| compound | symmetry | system | measured | method | result |
|---|---|---|---|---|---|
| BaPtSn2Bi | I4mm | - | - | r2SCAN meta-GGA | magnetization M 0.00 μB per atom |
| GdBO3 (gadolinium borate) | Pbcm, no. 57 | - | GdBO3 (C2/c): saturation moment per atom = 1.32 μB (powder, 2 K, magnetisation saturated in 9 T) | GGA-PBE | maximum local magnetic moment 6.79 Bohr magnetons; μ_0M_s 0.00 T; min(E_non-FM) − EFM -2 meV per magnetic atom |
| YbAuAs | P-62m, no. 189 | - | - | r2SCAN meta-GGA | formation enthalpy -0.97 eV/atom |
| TlFeO2 | Ima2, no. 46 | - | - | r2SCAN meta-GGA | atomic volume 16.1 A^3/atom |
| K2AuP | Cmcm | - | - | r2SCAN+rVV10 | magnetization M 0.00 μB per atom |
| Ba2CrOsO6 | R-3m | - | - | r2SCAN meta-GGA | formation enthalpy -2.40 eV/atom |
| MnGa2 | I4/mmm, no. 139 | - | - | r2SCAN meta-GGA | atomic volume 15.1 A^3/atom |
| Ca2Au3Zn14 | R-3m | - | - | r2SCAN meta-GGA | magnetization M 0.00 μB per atom |
| LaAuOTe | P4/nmm, no. 129 | - | - | r2SCAN+rVV10 | formation enthalpy -2.00 eV/atom |
| BaMn(TeO3)2 | R-3, no. 148 | start: r²SCAN | - | spin-polarised G₀W₀@r2SCAN (with PBEsol+U's spin-orbit coupling added) | Eg (r²SCAN+G₀W₀+SOC) 4.15 eV; conduction band edge spin splitting (r2SCAN+G0W0 with SOC) 0.00 eV; r2SCAN+G0W0+SOC separation between the conduction band edge and the lowest unoccupied d state 1.50 eV |
| ZnHfN2 | I-42d, no. 122 | - | - | HSE06 hybrid DFT | calculated Eg^dir 3.80 eV |
| KAgF2 | I41/amd | - | - | HSE06 hybrid DFT | magnetization M 0.00 μB per atom |
| IrAsTe | P213 | - | - | r2SCAN+rVV10 | largest principal effective mass of holes 0.36 m_e; hole density-of-states effective mass 1.99 m_e; splitting between the top two valence bands at the VBM 0.54 eV; closest approach in energy of the top valence band to the next lower band around the VBM 0.25 eV |
| K2Na2TeO5 | C2, no. 5 | - | - | HSE06 hybrid DFT | calculated Eg^dir 3.68 eV |
| CrV(BO3)2 | R-3 | - | - | r2SCAN meta-GGA | atomic volume 8.8 A^3/atom |
| DyMg7 | Cmcm, no. 63 | - | - | GGA-PBE | atomic volume 24.0 A^3/atom |
| B12Bi | R-3m, no. 166 | ISPIN = 1 | - | r2SCAN+rVV10 | mass density 4.36 g/cc; cohesive energy (E_coh) 5.90 eV/atom |
| NiMnF6 | R-3, no. 148 | - | - | r2SCAN+U | mass density 4.12 g/cc; formation energy ΔEcp relative to the most competing phases -76 meV/atom |
| Bi2Ge2Te5 | P-3m1, no. 164 | - | - | r2SCAN+D4 | calculated Eg 0.08 eV |
| Sr2SeS | R-3m, no. 166 | - | - | HSE06 hybrid DFT | calculated Eg^dir 3.73 eV |
| KCuS | Pnma, no. 62 | - | - | r2SCAN+rVV10 | mass density 2.61 g/cc; formation energy ΔEcp relative to the most competing phases 24 meV/atom; cohesive energy (E_coh) 3.54 eV/atom |
| Ra2MgTeO6 | R-3m, no. 166 | - | - | G0W0 with spin-orbit coupling | calculated Eg 5.31 eV |
| CoMnO3 | R-3 | transition: Curie | - | r2SCAN+U fit to orders | mean-field Curie temperature from energy mapping 277 K; Curie–Weiss temperature ΘCW from exchange parameters fitted to magnetic orderings -159 K; width of the magnon spectrum from mapping the energies of magnetic orders onto a spin model 57 meV |
| TlLuF4 | Pmc21, no. 26 | - | - | optB86b-vdW | formation enthalpy -3.33 eV/atom |